Calculated properties

formula & space group & case & functional & remark & highest Γ-point phonon frequency [cm^-1] & experiment \\
\hline
ordered Cd0.6Zn0.4Te & I-4m2 & - & DFT-PBEsol & without LO-TO splitting & 183 & - \\
chalcopyrite AgAlSe2 & - & +1% [100] uniaxial strain & DFT-r2SCAN & without LO-TO splitting & 361 & - \\
In4GaN2Sb3 & R3m & - & DFT-PBEsol & without LO-TO splitting & 510 & - \\
Bi2PS & R-3m & - & optB88-vdW & without LO-TO splitting & 209 & - \\
ordered Ga0.5Al0.5As0.5Sb0.5 & P3m1 & - & DFT (LDA) & without LO-TO splitting & 330 & - \\
chalcopyrite ZnGeAs2 & - & +3.6% equibiaxial strain in (110) & DFT-PBEsol & without LO-TO splitting & 257 & unstrained ZnGeAs2 (I-42d): highest zone-centre phonon 276 cm⁻¹ (room-temperature micro-Raman) \\
InGeBiS & P3m1 & - & r²SCAN+D3(BJ) & without LO-TO splitting & 258 & - \\
LaGa2Ge2 & I4/mmm & - & PET-OMAD-S (machine-learned potential) & without LO-TO splitting & 220 & - \\
In5GaAsPSb4 & Cm & - & BEEF-vdW & without LO-TO splitting & 273 & - \\
In3AlSb2As2 & R3m & -2.4% biaxial strain in the (0001) plane & DFT-PBEsol & without LO-TO splitting & 340 & - \\
Zr4InAl & P-6m2 & - & MACE-MPA-0 (machine-learned potential) & without LO-TO splitting & 256 & - \\
InGa3PSb3 & P3m1 & - & DFT-r2SCAN & without LO-TO splitting & 318 & - \\
Heusler MnCo2Si & Fm-3m & +1% biaxial strain in the (001) plane, other dimensions held & DFT-r2SCAN & without LO-TO splitting & 315 & - \\
ZnAl2SnO6 & P-3m1 & - & r²SCAN+D3(BJ) & without LO-TO splitting & 933 & - \\
Zn2SiO4 & I-42m & - & vdW-DF & without LO-TO splitting & 844 & - \\
Cr3WSb8 & P422 & (110) plane strained biaxially by -3.6%, remaining dimensions unchanged & PET-OMat-S (machine-learned potential) & without LO-TO splitting & 290 & - \\